tetragonal Ag2ZnSiS4 (I-4, tetragonal), -0.8% uniaxial strain along [110]
functional: HSE06
lattice constant a: 5.699 Å
lattice constant c: 10.36 Å
density: 4.318 g/cm³
mean distance to the nearest neighbour: 2.270 Å
shortest distance from Ag to its first shell of neighbours: 2.549 Å
longest distance from Ag to its first shell of neighbours: 2.602 Å
experiment: unstrained Ag2ZnSiS4 (monoclinic, Pc): density = 4.366 g/cm³ (calculated from X-ray cell)

tetragonal ordered Hf0.5Ti0.5Li (P4mm, tetragonal), on the lattice of HfTiAg2
functional: TPSS
remark: doubtful: the cell isn't fully relaxed
calculated band gap: 0.0 eV

tetragonal Ba3Ti2Se6 (I4/mmm, tetragonal), on the lattice of Ba3Ti2S6
functional: PBEsol
calculated band gap: 0.0 eV

monoclinic GeSe2O6 (P2_1/c, monoclinic), -1% biaxial strain in the (100) plane
functional: r²SCAN
volume: 14 Å³ per atom

Y2ZnIn (Fm-3m)
functional: r²SCAN
calculated band gap: 0.0 eV

trigonal Mo2ZrCN2 (P3m1, trigonal), on the lattice of Hf2ZrCN2
functional: BLYP
density of states within about 0.2 eV of the Fermi level: 0.680 states/eV per atom

Mn3CoNi2 (P4/mmm)
functional: PBEsol
net moment: 2.2 μB per atom

orthorhombic ScFeO3 (Amm2, orthorhombic), on the lattice of TiFeO3
functional: mBEEF
largest spin moment on one atom: 4.085 μB
experiment: unstrained ScFeO3 (R3c): ordered moment = 3.71 μB (for Fe, 5 K, neutron powder diffraction)

triclinic CaMgTl2Br3Cl3 (P1, triclinic)
functional: GW (G₀W₀@PBEsol)
remark: doubtful: the cells may differ in a second way, such as a distortion that only some of them made, so their differences needn't come from the stated change
calculated band gap: 5.2 eV

cubic Al2ScZn (F-43m, cubic)
functional: MS2
density of states within about 0.2 eV of the Fermi level: 0.666 states/eV per atom

LuGa2AlO6 (R-3)
functional: MACE-MPA-0 (machine-learned potential)
shear modulus (Hill average): 86.06 GPa
Young's modulus (Hill average): 219.0 GPa
elastic constant C11: 343.4 GPa
elastic constant C12: 133.6 GPa
elastic constant C13: 69.99 GPa
elastic constant C33: 247.9 GPa

L12 Fe3Ga
functional: PET-OMat-S (machine-learned potential)
remark: without LO-TO splitting
top optical phonon: 276 cm⁻¹

tetragonal LuCu2O4 (I4_1/a, tetragonal)
functional: HISS
volume: 10 Å³ per atom

cubic Cs2KLaI6 (Fm-3m, cubic)
functional: PBEsol
remark: doubtful
hole mass (harmonic mean over directions): 1.302 m_e

GaAl3As3Sb (P3m1), +1.2% biaxial strain in the (0001) plane
functional: MS2
energy relative to the unstrained cell: 3.310 meV/atom
mean in-plane stress, positive in tension: 1.808 GPa

orthorhombic ordered Fe3Al0.5Ga0.5Ge2 (Immm, orthorhombic)
functional: PBEsol+DMFT
largest lasting moment of a d shell in the paramagnet: 1.333 μB
largest instantaneous moment of a d shell: 2.070 μB
mass enhancement of the quasiparticles: 3.163

orthorhombic Cs2ThBr2Cl3I (Fmm2, orthorhombic)
functional: r²SCAN
mean distance from Cl to its nearest neighbour: 2.669 Å

monoclinic Ti6Al3CN2 (C2/m, monoclinic)
functional: PET-OMAD-S (machine-learned potential)
volume: 13 Å³ per atom

trigonal ordered Na0.5Li0.5BeSb (P-3m1, trigonal)
functional: r²SCAN+rVV10
calculated band gap: 1.1 eV

tetragonal TiGaAl2 (I4/mmm, tetragonal)
functional: r²SCAN-L
volume: 16 Å³ per atom

In2ZrTi (P4mm)
functional: r²SCAN+rVV10
volume: 21 Å³ per atom

rhombohedral NiCoO2 (R-3m, rhombohedral), +3.6% biaxial strain in the (0001) plane
functional: HSE06
calculated band gap: 0.0 eV

hexagonal sodium indate (P6_3/mmc, hexagonal)
functional: PBEsol
lowest optical phonon at the zone centre (negative if imaginary): 42.47 cm⁻¹
mean electronic relative permittivity: 3.950
long-wavelength refractive index (mean over directions): 1.988

Au (Fm-3m), -0.75% uniaxial strain along [111]
functional: MS0
resistivity times mean free path, ρλ (in the basal plane): 8.211 10⁻¹⁶ Ω m²
resistivity times mean free path, ρλ (along c): 8.313 10⁻¹⁶ Ω m²
energy relative to the unstrained cell: 0.317 meV/atom
uniaxial stress, positive in tension: -0.725 GPa

rhombohedral ordered Sn0.25Ge0.75O2 (R-3, rhombohedral)
functional: LDA
volume: 9 Å³ per atom

monoclinic Rb2TlInTe2 (Pm, monoclinic)
functional: r²SCAN+SOC
volume: 42 Å³ per atom

orthorhombic Sc4Nb3Se (Cmmm, orthorhombic)
functional: HSE06
remark: without LO-TO splitting
top optical phonon: 299 cm⁻¹

tetragonal La2AuAl7 (P-4m2, tetragonal), on the lattice of Sr2AuAl7
functional: SCAN
remark: doubtful
density of states within about 0.2 eV of the Fermi level: 0.280 states/eV per atom

tetragonal FePt3 (P4/mmm, tetragonal)
functional: PBEsol
net moment: 0.0 μB per atom
experiment: FePt3 (disordered fcc, Fm-3m): saturation moment per atom = 1 μB (disordered by cold working, low temperature)

trigonal ordered PtS1.5Te0.5 (P3m1, trigonal)
functional: r²SCAN+D3(BJ)
volume: 20 Å³ per atom

cubic ZrRhCoAl (F-43m, cubic)
functional: HSE06
remark: not the ground state; without LO-TO splitting
top optical phonon: 277 cm⁻¹

trigonal SrMgCu2Ag2 (P-3m1, trigonal)
functional: PET-OMAD-S (machine-learned potential)
bulk modulus: 56 GPa